{"compound": "Co6WTa", "space_group": "P-6m2", "method": "r²SCAN", "remark": "the magnetic order is undecided", "total magnetic moment per atom [μ_B/atom]": 0.00}
{"compound": "orthorhombic strontium stannate", "space_group": "Pnma", "method": "HSE06", "computed energy band gap [eV]": 3.60, "expt.": "band gap = 4.27 eV (orthorhombic perovskite, indirect)"}
{"compound": "HgMgSe2", "space_group": "Pmn21", "system": "temperature: 300", "method": "HSE06", "maximum directional lattice thermal conductivity κ_lat at T = 300 K (BTE with HSE06 force constants) [W/mK]": 1.94, "κ_L,avg (300 K, isotopically pure, BTE, HSE06) [W/mK]": 1.56, "four-phonon scattering rate normalized to the total rate for heat-carrying phonons at 300 K (BTE at the HSE06 level) [%]": 29.4, "thermal-conductivity-weighted median phonon mean free path at 300 K from HSE06 BTE calculations [nm]": 58.5, "lattice contribution to the a-axis thermal conductivity at 300 K (HSE06 + BTE) [W/mK]": 1.94, "BTE-calculated LTC along the b axis at 300 K using HSE06 [W/mK]": 1.02}
{"compound": "Nb3Mo2Ru", "space_group": "P-3m1", "method": "r²SCAN", "crystallographic density D_x [g/cc]": 9.67, "E_compound − E_competing phases [meV/atom]": 1, "atomization energy per atom [eV per atom]": 6.36, "N(E_F) [per eV per atom]": 0.61}
{"compound": "Hf7Ba2O16", "space_group": "R-3", "method": "Boltzmann equation in r2SCAN", "fractional contribution of intermode tunnelling to κ_ph at T = 300 K from the phonon Boltzmann equation in r2SCAN [%]": 13.99, "max-to-min anisotropy ratio of the phonon thermal conductivity at 300 K from r²SCAN BTE calculations": 1.56, "r2SCAN BTE phonon thermal conductivity κ_ph in the direction of poorest heat conduction at 300 K [W/mK]": 3.93, "average phonon linewidth-to-frequency ratio at 300 K from the Boltzmann transport equation with r2SCAN [%]": 2.67, "lattice thermal conductivity (κ_xx + κ_yy + κ_zz)/3 at 300 K in r2SCAN [W/mK]": 4.67}
{"compound": "Hg2AcO", "space_group": "P21/m", "method": "r²SCAN", "formation energy [eV per atom]": -1.76}
{"compound": "CrAlCa2O5", "space_group": "Ima2", "method": "Boltzmann equation in r2SCAN+U", "coherence fraction κ_C/κ_L at 300 K (r2SCAN+U, BTE) [%]": 13.44, "average phonon linewidth-to-frequency ratio at 300 K from the Boltzmann transport equation with r2SCAN+U [%]": 2.08}
{"compound": "Pt3SrO6", "space_group": "Cmmm", "system": "(021) slab", "method": "r²SCAN", "E_surf [J m⁻²]": 0.94}
{"compound": "Pd7B3", "space_group": "P63mc", "method": "r²SCAN", "rigidity modulus [GPa]": 56, "tensile modulus [GPa]": 153}
{"compound": "Pb3BaTe4", "space_group": "Cmmm", "method": "r2SCAN+rVV10", "compression modulus [GPa]": 41}
{"compound": "PtLa4Se3", "space_group": "Cmmm", "method": "Boltzmann equation in r2SCAN+rVV10", "fractional contribution of intermode tunnelling to κ_ph at T = 300 K from the phonon Boltzmann equation in r2SCAN [%]": 1.52, "average phonon linewidth-to-frequency ratio at 300 K from the Boltzmann transport equation with r2SCAN [%]": 0.69}
{"compound": "KY(TeO3)2", "space_group": "Pnma", "method": "r²SCAN", "rigidity modulus [GPa]": 22, "tensile modulus [GPa]": 53}
{"compound": "Cd2HgMgS4", "space_group": "I-42m", "system": "(001) slab", "method": "r²SCAN", "E_surf [J m⁻²]": 0.64}
{"compound": "GaLa3O6", "space_group": "Cmc21", "method": "r2SCANh", "atomic volume [Å³ per atom]": 15.7}
{"compound": "Al2Sc6C", "space_group": "Fm-3m", "method": "r²SCAN", "λ_ep⟨(ħω)²⟩ in r²SCAN, including any correction for spin–orbit coupling [meV²]": 304, "logarithmic moment ω_log of the Eliashberg spectral function at the r2SCAN level, after any spin-orbit correction [meV]": 24.9}
{"compound": "Nb2As3", "space_group": "C2/m", "method": "r²SCAN", "total magnetic moment per atom [μ_B/atom]": 0.00}
{"compound": "AgInTe2", "space_group": "I-42d", "method": "strained cells' stresses (r2SCAN+rVV10)", "longitudinal elastic constant supplied to AMSET [GPa]": 63}
{"compound": "LaRbO2", "space_group": "R-3m", "method": "HSE06", "computed energy band gap [eV]": 4.86}
{"compound": "Ag3Pd4", "space_group": "R-3m", "method": "r2SCAN, from the Fermi surface", "mean free-carrier plasma frequency ω_pl [eV]": 5.93}
{"compound": "Pt7Mn", "space_group": "Fm-3m", "method": "r²SCAN", "crystallographic density D_x [g/cc]": 19.44, "E_compound − E_competing phases [meV/atom]": -2, "atomization energy per atom [eV per atom]": 5.62, "N(E_F) [per eV per atom]": 1.15}
{"compound": "Sc5Se4S", "space_group": "I4/m", "method": "PBEsol", "total magnetic moment per atom [μ_B/atom]": 0.00}
{"compound": "Pt3MgO6", "space_group": "Cmmm", "method": "Boltzmann equation in the hybrid HSE06", "off-diagonal share of the lattice thermal conductivity at 300 K in an HSE06 BTE calculation [%]": 0.57, "lattice thermal conductivity anisotropy ratio κ_max/κ_min at 300 K (BTE, HSE06)": 1.88, "HSE06-BTE phonon thermal conductivity at 300 K, minimised over all directions [W/mK]": 23.59, "mean ratio of phonon linewidth to phonon frequency at 300 K from the Boltzmann equation with HSE06 force constants [%]": 0.93, "average lattice thermal conductivity at 300 K (HSE06) [W/mK]": 33.83}
{"compound": "ZnCdSeS", "space_group": "I212121", "method": "HSE06", "lattice contribution to the a-axis thermal conductivity at 300 K (HSE06 + BTE) [W/mK]": 8.44, "BTE-calculated LTC along the b axis at 300 K using HSE06 [W/mK]": 8.13, "lattice part of the thermal conductivity parallel to c at 300 K (Boltzmann transport theory, HSE06 hybrid DFT) [W/mK]": 7.37, "thermal-conductivity-weighted median phonon mean free path at 300 K from HSE06 BTE calculations [nm]": 195.3, "κ_L,avg (300 K, isotopically pure, BTE, HSE06) [W/mK]": 8.15, "four-phonon scattering rate normalized to the total rate for heat-carrying phonons at 300 K (BTE at the HSE06 level) [%]": 14.8}
{"compound": "In2CuPS2", "space_group": "I-4m2", "method": "r²SCAN", "computed minimum direct band gap [eV]": 0.22}
{"compound": "Sn2IrCa", "space_group": "Cmcm", "method": "r²SCAN", "rigidity modulus [GPa]": 44, "tensile modulus [GPa]": 112}
{"compound": "Ag2Ba3Li3", "space_group": "Cmcm", "method": "r2SCAN+rVV10", "crystallographic density D_x [g/cc]": 4.10, "E_compound − E_competing phases [meV/atom]": 17, "atomization energy per atom [eV per atom]": 2.34, "N(E_F) [per eV per atom]": 0.66}
{"compound": "molybdenum digermanide", "space_group": "Pnma", "method": "r²SCAN", "atomic volume [Å³ per atom]": 15.7, "expt.": "volume = 15.65 Å³/atom (diffraction)"}
{"compound": "HfScN", "space_group": "P3m1", "system": "(10-12) slab", "method": "PBEsol", "E_surf [J m⁻²]": 1.74}
{"compound": "CuRhLa", "space_group": "Imma", "system": "gap: HSE06", "method": "r2SCAN, with independent particles", "absorber thickness for OD = 3 at λ = 193 nm [nm]": 52, "film refractive index at 193 nm": 0.97, "extinction coefficient k of the film at 193 nm": 2.19}
{"compound": "Ga2Zn3CdCu2S8", "space_group": "P1", "method": "Boltzmann equation in the hybrid HSE06", "off-diagonal share of the lattice thermal conductivity at 300 K in an HSE06 BTE calculation [%]": 2.14, "lattice thermal conductivity anisotropy κ_max/κ_min at 300 K (HSE06)": 1.13, "smallest eigenvalue of the HSE06 κ_l tensor at 300 K [W/mK]": 7.71, "mean phonon Γ/ω (HSE06, 300 K) [%]": 2.8, "direction-averaged lattice thermal conductivity κ_lat at 300 K from the HSE06 phonon BTE [W/mK]": 8.25}
{"compound": "Sn2TlSe3", "space_group": "P-3m1", "method": "r2SCAN+rVV10", "middle principal plasma frequency normalised by the highest": 0.92, "solar-weighted absorptance of a planar surface [%]": 55, "daylight transmittance at a film thickness of 10 nm [%]": 20, "plasmonic quality factor −ε_1/ε_2 at 633 nm": 0.00, "reflectivity at 633 nm [%]": 46, "ΔR between polarizations at 633 nm [points]": 0}
{"compound": "MgRaF4", "space_group": "Cmcm", "method": "HSE06", "computed energy band gap [eV]": 8.96}